First-principles data

* Zr3DyN2 (space group R-3m, rhombohedral): r2SCAN ΔHf -1.27 eV atom⁻¹
* HoVO4 (space group I41/a): r2SCAN, harmonic r2SCAN frequency of the lowest optical mode at Γ (negative values denote imaginary frequencies) 117 cm-1, maximum Γ-point phonon frequency ω_max (r²SCAN, no non-analytic term correction) 849 cm-1, softest cell-doubling zone-boundary phonon in r2SCAN (imaginary frequencies given as negative) 77 cm-1, largest-magnitude imaginary frequency in the r2SCAN phonon spectrum (shown as negative, 0 if none) 0 cm-1, highest phonon frequency calculated with r2SCAN 921 cm-1, first moment of the normalized r2SCAN phonon density of states 388 cm-1; vs experimental value: HoVO4 (I41/amd): highest zone-centre phonon 891 cm⁻¹ (Raman)
* Sc2Ni2O5 (space group P-1, triclinic): r2SCAN+U ΔHf -2.68 eV atom⁻¹
* Mn2SrGe (space group P6_3/mmc, hexagonal): r2SCAN ΔHf -0.18 eV atom⁻¹
* LaTm4OsTe4 (space group Cm): r2SCAN+rVV10 (remark: 4f moments left out; the magnetic order is undecided) magnetic moment per atom 0.09 μB per atom
* V3Ga2S6 (space group R32, rhombohedral): rev-vdW-DF2 mass density 4.01 g/cc, energy above the convex hull of competing phases 82 meV/atom, DOS at the Fermi level 0.36 per eV per atom
* TiW3Si2 (space group P3212): r2SCAN mass density 12.49 g/cc, energy above the convex hull of competing phases 32 meV/atom, cohesive energy (E_coh) 6.66 eV atom⁻¹, DOS at the Fermi level 0.60 per eV per atom
* RhV6Hf (space group P1, triclinic): r2SCAN magnetic moment per atom 0.01 μB per atom
* Fe6PdCuAl8 (space group P4/mmm): r2SCAN bulk modulus K 131 GPa
* CuY3O5 (space group P1, triclinic): r2SCAN ΔHf -3.18 eV atom⁻¹
* Mn4N3 (space group R-3m, rhombohedral): r2SCAN ΔHf -0.54 eV atom⁻¹
* Na9In6VS16 (space group P2): HSE06 volume per atom 25.8 Å^3/atom
* Rh4Co3Zr (space group I4/mmm, tetragonal), double counting: fixed, bands: r2scan, kelvin: 600: r2SCAN+DMFT at 600 K with a fixed double counting, paramagnetic band gap of the paramagnetic state from DMFT 0.0 eV, maximum persistent local magnetic moment along one axis in the paramagnetic state (DMFT) 0.77 Bohr magnetons, largest single-axis instantaneous local moment from dynamical mean-field theory 1.64 Bohr magnetons
* Tc4Li2O9 (space group C2/c, monoclinic): r2SCAN G 80 GPa, Young's modulus (Y) 203 GPa
* PdTi2BaAs4 (space group P-1, triclinic): r2SCAN ΔHf -0.95 eV atom⁻¹
* Si2Sb3 (space group P2_1/m, monoclinic): r2SCAN+rVV10 mass density 5.19 g/cc, energy above the convex hull of competing phases 39 meV/atom, cohesive energy (E_coh) 3.57 eV atom⁻¹, DOS at the Fermi level 0.10 per eV per atom
* Cr4K4Te7Se (space group R3m, rhombohedral): HSE06 calculated VBM–CBM gap 0.76 eV
* Ca2Cu2Te3 (space group P-3m1): r2SCAN mass density 5.24 g/cc, energy above the convex hull of competing phases 35 meV/atom, cohesive energy (E_coh) 3.78 eV atom⁻¹, DOS at the Fermi level 0.01 per eV per atom
* CuAl2PN4 (space group I-42m): r2SCANh calculated VBM–CBM gap 2.81 eV
* Ge2TeS6 (space group C222_1, orthorhombic): r2SCAN+rVV10 ΔHf -0.19 eV atom⁻¹
* CoPd7Be8 (space group Pm-3m): r2SCAN (remark: the magnetic order is undecided) magnetic moment per atom 0.01 μB per atom
* Bi2MnCa5N2 (space group P4/mmm, tetragonal): r2SCAN+rVV10 calculated VBM–CBM gap 0.60 eV
* HfScY2La3BaO12 (space group P1, triclinic): r2SCAN volume per atom 14.6 Å^3/atom
* Fe2ThB2 (space group P6_222, hexagonal): r2SCAN G 63 GPa, Young's modulus (Y) 169 GPa